First-principles data

compound	symmetry	case	functional	remark	V/N [Å³ per atom]	measured
ScCoSiC	Pmc21	-	HSE06	-	13.5	-
Cu₄In₂Al₂S₆TeSe	No. 1	2 GPa	r²SCAN	-	20.6	-
CaMgCo₄	No. 216	-	PBEsol	-	13.9	-
CaInI₃	No. 160	-	vdW-DF3-opt1	-	45.0	-
Ba2Ge2AsP3	C2	+0.8% uniaxial strain along [001]	vdW-DF-C09	-	26.0	-
Sc₂OS₂	No. 129	+2.4% equibiaxial strain in (001)	SevenNet-0 (machine-learned potential)	-	18.0	-
LiTaS₃	No. 62	+3% equibiaxial strain in (010)	PBEsol	-	18.5	-
Co3Mn2Al2Ni	P-4m2	-	PBEsol	-	11.3	-
copper indium sulfide	No. 43	ordered I4̄ structure	PBEsol	doubtful: it relaxed to a cell whose proportions differ from the given one's by over 8%	20.8	CuInS2 (I-42d): volume = 21.20 Å³/atom (diffraction)
Cu₂In	No. 12	-	r²SCAN	-	15.0	-
Co₂Pt₅Ir₃Si₅	No. 160	-	PET-OMat-S (machine-learned potential)	-	15.9	-
HfCuSn	No. 62	-	SevenNet-0 (machine-learned potential)	-	18.6	-
Cd₄S₂SeTe	No. 121	-	PBEsol	-	27.8	-
Ti₆C₃N₂	No. 12	-1% equibiaxial strain in (010)	GFN1-xTB (tight binding)	-	10.3	-
Co₄Ni₃	No. 139	-	EAM (force field)	-	11.0	-
Na₂H₄ScO₄Cl	No. 129	-	PBEsol	-	12.9	-